We ran DFT (LDA) on Al₂GaIn₃N₆ (space group P31m) and found that its Vickers hardness (empirical estimate) is 11.67 GPa, its longitudinal speed of sound in a polycrystal is 6.751 km/s, its transverse speed of sound in a polycrystal is 3.594 km/s and its elastic Debye temperature is 511.5 K. We ran DFT-r2SCAN on Ge₅Si₃ (space group P4̄3m) and found that its Vickers hardness (empirical estimate) is 9.182 GPa, its longitudinal speed of sound in a polycrystal is 6.180 km/s, its transverse speed of sound in a polycrystal is 3.777 km/s and its elastic Debye temperature is 444.6 K. When Al₄As₃P (space group P4̄3m) is calculated with DFT (LDA), the Vickers hardness (empirical estimate) is 6.429 GPa, the longitudinal speed of sound in a polycrystal is 6.267 km/s, the transverse speed of sound in a polycrystal is 3.505 km/s and the elastic Debye temperature is 415.9 K. We ran DFT-PBE on Ge7C (space group P-43m) and found that its Vickers hardness (empirical estimate) is 7.363 GPa, its longitudinal speed of sound in a polycrystal is 5.143 km/s, its transverse speed of sound in a polycrystal is 3.052 km/s and its elastic Debye temperature is 366.9 K. When Al₆As₃NP₂ (space group P31m) is calculated with DFT-PBE, the Vickers hardness (empirical estimate) is 7.003 GPa, the longitudinal speed of sound in a polycrystal is 6.718 km/s, the transverse speed of sound in a polycrystal is 3.794 km/s and the elastic Debye temperature is 463.9 K. We ran DFT-PBEsol on Al₆As₂PSb₃ (space group Pmm2) and found that its Vickers hardness (empirical estimate) is 5.143 GPa, its longitudinal speed of sound in a polycrystal is 5.309 km/s, its transverse speed of sound in a polycrystal is 2.975 km/s and its elastic Debye temperature is 335.1 K. When SnSi7Ge7C (space group R3m) is calculated with DFT (LDA), the Vickers hardness (empirical estimate) is 8.240 GPa, the longitudinal speed of sound in a polycrystal is 6.049 km/s, the transverse speed of sound in a polycrystal is 3.543 km/s and the elastic Debye temperature is 431.2 K. When Al2InGaSb4 (space group P-42m) is calculated with DFT-PBEsol, the Vickers hardness (empirical estimate) is 4.045 GPa, the longitudinal speed of sound in a polycrystal is 4.169 km/s, the transverse speed of sound in a polycrystal is 2.324 km/s and the elastic Debye temperature is 246.9 K. We ran DFT-PBE on Ge3C5 (space group P-43m) and found that its Vickers hardness (empirical estimate) is 26.63 GPa, its longitudinal speed of sound in a polycrystal is 8.902 km/s, its transverse speed of sound in a polycrystal is 5.631 km/s and its elastic Debye temperature is 845.7 K. We ran DFT-r2SCAN on Al₄As₃Sb (space group P4̄3m) and found that its Vickers hardness (empirical estimate) is 6.232 GPa, its longitudinal speed of sound in a polycrystal is 5.689 km/s, its transverse speed of sound in a polycrystal is 3.270 km/s and its elastic Debye temperature is 372.6 K. When InGa2Al3P6 (space group P31m) is calculated with DFT-PBE, the Vickers hardness (empirical estimate) is 6.675 GPa, the longitudinal speed of sound in a polycrystal is 6.381 km/s, the transverse speed of sound in a polycrystal is 3.645 km/s and the elastic Debye temperature is 432.5 K. We ran GFN1-xTB (tight binding) on AsB₆N₅ (space group P31m) and found that its Vickers hardness (empirical estimate) is 39.37 GPa, its longitudinal speed of sound in a polycrystal is 12.67 km/s, its transverse speed of sound in a polycrystal is 7.963 km/s and its elastic Debye temperature is 1360 K. When Al₂As₄BGa (space group P4̄2m) is calculated with DFT-PBEsol, the Vickers hardness (empirical estimate) is 7.485 GPa, the longitudinal speed of sound in a polycrystal is 5.789 km/s, the transverse speed of sound in a polycrystal is 3.342 km/s and the elastic Debye temperature is 404.9 K. We ran DFT-PBEsol on Sn3Si5 (space group P-43m) and found that its Vickers hardness (empirical estimate) is 6.337 GPa, its longitudinal speed of sound in a polycrystal is 5.488 km/s, its transverse speed of sound in a polycrystal is 3.192 km/s and its elastic Debye temperature is 360.5 K. When GaB3P4 (space group P-43m) is calculated with WC, the Vickers hardness (empirical estimate) is 16.32 GPa, the longitudinal speed of sound in a polycrystal is 9.089 km/s, the transverse speed of sound in a polycrystal is 5.612 km/s and the elastic Debye temperature is 770.7 K. When Al4AsP3 (space group P-43m) is calculated with DFT-PBEsol, the Vickers hardness (empirical estimate) is 6.622 GPa, the longitudinal speed of sound in a polycrystal is 7.224 km/s, the transverse speed of sound in a polycrystal is 4.021 km/s and the elastic Debye temperature is 482.4 K. When Al₂B₃GaN₆ (space group Cm) is calculated with DFT-PBEsol, the Vickers hardness (empirical estimate) is 21.27 GPa, the longitudinal speed of sound in a polycrystal is 10.47 km/s, the transverse speed of sound in a polycrystal is 5.934 km/s and the elastic Debye temperature is 969.9 K. When Al₆AsP₂Sb₃ (space group Cm) is calculated with DFT-PBE, the Vickers hardness (empirical estimate) is 5.260 GPa, the longitudinal speed of sound in a polycrystal is 5.447 km/s, the transverse speed of sound in a polycrystal is 3.122 km/s and the elastic Debye temperature is 349.9 K. We ran DFT-PBE on Al₂As₃GaIn₃P₃ (space group P31m) and found that its Vickers hardness (empirical estimate) is 5.034 GPa, its longitudinal speed of sound in a polycrystal is 4.916 km/s, its transverse speed of sound in a polycrystal is 2.764 km/s and its elastic Debye temperature is 313.5 K. We ran revPBE on C₃Ge₅ (space group P4̄3m) (remark: doubtful) and found that its Vickers hardness (empirical estimate) is 13.26 GPa, its longitudinal speed of sound in a polycrystal is 6.498 km/s, its transverse speed of sound in a polycrystal is 3.991 km/s and its elastic Debye temperature is 531.4 K. When B₂NP (space group Cm) is calculated with GFN1-xTB (tight binding), the Vickers hardness (empirical estimate) is 27.09 GPa, the longitudinal speed of sound in a polycrystal is 12.30 km/s, the transverse speed of sound in a polycrystal is 7.595 km/s and the elastic Debye temperature is 1204 K. We ran DFT-PBEsol on AlGa₂In₃N₆ (space group P31m) and found that its Vickers hardness (empirical estimate) is 10.95 GPa, its longitudinal speed of sound in a polycrystal is 6.381 km/s, its transverse speed of sound in a polycrystal is 3.413 km/s and its elastic Debye temperature is 479.9 K. When In₄P₃Sb (space group P4̄3m) is calculated with MACE-MPA-0 (machine-learned potential), the Vickers hardness (empirical estimate) is 3.508 GPa, the longitudinal speed of sound in a polycrystal is 4.300 km/s, the transverse speed of sound in a polycrystal is 2.189 km/s and the elastic Debye temperature is 238.1 K. We ran DFT-PBEsol on InGaAl4P4As2 (space group C2) and found that its Vickers hardness (empirical estimate) is 6.250 GPa, its longitudinal speed of sound in a polycrystal is 6.106 km/s, its transverse speed of sound in a polycrystal is 3.403 km/s and its elastic Debye temperature is 403.1 K. We ran DFT-PBE on As₃Ga₅InP₃ (space group P31m) and found that its Vickers hardness (empirical estimate) is 6.178 GPa, its longitudinal speed of sound in a polycrystal is 5.055 km/s, its transverse speed of sound in a polycrystal is 2.958 km/s and its elastic Debye temperature is 342.8 K. When B₄NP₃ (space group P4̄3m) is calculated with GFN1-xTB (tight binding), the Vickers hardness (empirical estimate) is 24.13 GPa, the longitudinal speed of sound in a polycrystal is 11.64 km/s, the transverse speed of sound in a polycrystal is 7.280 km/s and the elastic Debye temperature is 1096 K. We ran DFT-PBEsol on Ge₃Si₅ (space group P4̄3m) and found that its Vickers hardness (empirical estimate) is 8.831 GPa, its longitudinal speed of sound in a polycrystal is 6.762 km/s, its transverse speed of sound in a polycrystal is 4.058 km/s and its elastic Debye temperature is 484.9 K. We ran DFT-r2SCAN on GeSi₉Sn₂ (space group Fmm2) and found that its Vickers hardness (empirical estimate) is 6.520 GPa, its longitudinal speed of sound in a polycrystal is 6.348 km/s, its transverse speed of sound in a polycrystal is 3.626 km/s and its elastic Debye temperature is 417.5 K. In the lab, Ge3N4 (Fd-3m) shows a Vickers hardness of 25 GPa (load 5 N). We ran DFT-PBEsol on Ge₃N₄ (germanium nitride) (space group I4̄3d) and found that its Vickers hardness (empirical estimate) is 15.09 GPa, its longitudinal speed of sound in a polycrystal is 7.476 km/s, its transverse speed of sound in a polycrystal is 4.168 km/s and its elastic Debye temperature is 615.8 K. When In3Al3SbP2As3 (space group P31m) is calculated with r2SCAN+D3(BJ), the Vickers hardness (empirical estimate) is 5.304 GPa, the longitudinal speed of sound in a polycrystal is 5.033 km/s, the transverse speed of sound in a polycrystal is 2.774 km/s and the elastic Debye temperature is 313.6 K. We ran DFT-r2SCAN on Al₃GaIn₂N₆ (space group P31m) and found that its Vickers hardness (empirical estimate) is 14.17 GPa, its longitudinal speed of sound in a polycrystal is 7.622 km/s, its transverse speed of sound in a polycrystal is 4.220 km/s and its elastic Debye temperature is 608.1 K. We ran DFT-PBE on Al4As2PSb (space group Pm) and found that its Vickers hardness (empirical estimate) is 5.697 GPa, its longitudinal speed of sound in a polycrystal is 5.733 km/s, its transverse speed of sound in a polycrystal is 3.287 km/s and its elastic Debye temperature is 374.8 K.